When GeSi5 in C2/m (-1.5% uniaxial strain along [001]) is calculated with DFT-PBEsol, the cell length a is 6.694 Å, the unit-cell parameter b is 11.60 Å, the c is 6.279 Å, the mass density is 2.903 g/cm^3, the mean nearest-neighbour distance is 2.351 Å and the distance from germanium to the closest atom in its first coordination shell is 2.389 Å. We ran DFT-PBE on CuAuO2 in R-3m and found that its cell length a is 3.048 Å, its c is 18.25 Å, its mass density is 9.919 g/cm^3, its mean nearest-neighbour distance is 2.025 Å, its distance from oxygen to the closest atom in its first coordination shell is 2.022 Å and its distance from oxygen to the furthest atom in its first coordination sphere is 2.034 Å. When Ag3Cu2NiSn2 in Amm2 is calculated with DFT-PBEsol, the cell length a is 4.445 Å, the unit-cell parameter b is 5.656 Å, the c is 10.10 Å, the mass density is 9.765 g/cm^3 and the mean nearest-neighbour distance is 2.697 Å. We ran DFT-PBEsol on LiBiSn2O6 in R3 (at 2 GPa) and found that its cell length a is 5.549 Å, its c is 13.94 Å, its mass density is 7.365 g/cm^3, its mean nearest-neighbour distance is 2.088 Å, its distance from oxygen to the closest atom in its first coordination shell is 2.029 Å and its distance from oxygen to the furthest atom in its first coordination sphere is 2.392 Å. When unstrained Mg4Ta2O9 (P-3c1) is measured, a = 5.165, c = 14.046 Å (diffraction). We ran DFT (r2SCAN) on corundum-type Mg4Ta2O9 in P-3c1 (+3% biaxial strain in the (11-20) plane) and found that its cell length a is 5.242 Å, its c is 14.45 Å, its mass density is 5.981 g/cm^3, its mean nearest-neighbour distance is 1.971 Å, its distance from tantalum to the closest atom in its first coordination shell is 1.903 Å and its distance from tantalum to the furthest atom in its first coordination sphere is 2.160 Å. We ran DFT (r2SCAN) on KLaHf2O6 in P4/mmm and found that its cell length a is 4.079 Å, its c is 8.236 Å, its mass density is 7.646 g/cm^3 and its mean nearest-neighbour distance is 2.203 Å. Experiment gives NaInSe2 (R-3m) a = 3.972, c = 20.89 Å (powder, X-ray diffraction). We ran DFT-PBEsol on NaInSe2 in R-3m and found that its cell length a is 3.972 Å, its c is 20.90 Å, its mass density is 5.158 g/cm^3, its mean nearest-neighbour distance is 2.823 Å, its distance from sodium to the closest atom in its first coordination shell is 3.007 Å and its distance from sodium to the furthest atom in its first coordination sphere is 3.007 Å. We ran PBE+D3(BJ) on ordered In0.75Ga0.25Se0.75S0.25 in P3m1 (+1% biaxial strain in the (0001) plane) and found that its cell length a is 3.967 Å, its c is 16.18 Å, its mass density is 5.144 g/cm^3, its mean nearest-neighbour distance is 2.596 Å, its distance from indium to the closest atom in its first coordination shell is 2.554 Å and its distance from indium to the furthest atom in its first coordination sphere is 2.788 Å.